Simulation summary

## ScIr2CuB2 (space group #65)
HSE06 results
formation energy per atom: -0.50 eV atom⁻¹

## GaNbO4 (space group #12)
SevenNet-l3i5+D3(BJ) (machine-learned potential) results
formation energy per atom: -2.26 eV atom⁻¹

## SrAl2Po4 (space group I422)
rev-vdW-DF2 results
formation energy per atom: -0.62 eV atom⁻¹

## TiHfV2N4 (space group #156)
HSE06 results
formation energy per atom: -1.31 eV atom⁻¹

## TiWB (space group #63)
r2SCAN+SOC results
formation energy per atom: -0.61 eV atom⁻¹

## Zn2SnGe2O8 (space group C2/m)
LDA results
remark: doubtful: it includes the strain energy of another functional's geometry
formation energy per atom: -1.86 eV atom⁻¹

## CoCu8 (space group #139)
PET-OMat-S (machine-learned potential) results
formation energy per atom: 0.07 eV atom⁻¹

## Ba2AgAs (space group #225)
PBEsol+D3 results
formation energy per atom: -0.79 eV atom⁻¹

## Cu3Se2 (space group #155)
HSE06 results
remark: doubtful: it includes the strain energy of another functional's geometry
formation energy per atom: -0.19 eV atom⁻¹
measured: Cu3Se2 (P-421m): formation enthalpy = -98.9 kJ/mol (powder, 298.15 K, calorimetry)

## KGaTe2 (space group I-42d)
PET-OMat-S (machine-learned potential) results
formation energy per atom: -0.68 eV atom⁻¹

## Rb2MnF5Br (space group #107)
PBEsol results
formation energy per atom: -2.45 eV atom⁻¹

## AlGaP2Te6Se2 (space group P1)
PBEsol+D3(BJ)+SOC results
remark: doubtful: it includes the strain energy of another functional's geometry
formation energy per atom: 0.04 eV atom⁻¹

## ZrCuIn2 (space group #123)
r2SCAN results
formation energy per atom: -0.28 eV atom⁻¹

## MgLa4Cu (space group #123)
r2SCAN results
formation energy per atom: -0.05 eV atom⁻¹

## Cd3HgS2Se2 (space group R3m)
r2SCAN results
formation energy per atom: -0.65 eV atom⁻¹

## AlGa3Se6 (space group Cm)
LDA results
formation energy per atom: -0.60 eV atom⁻¹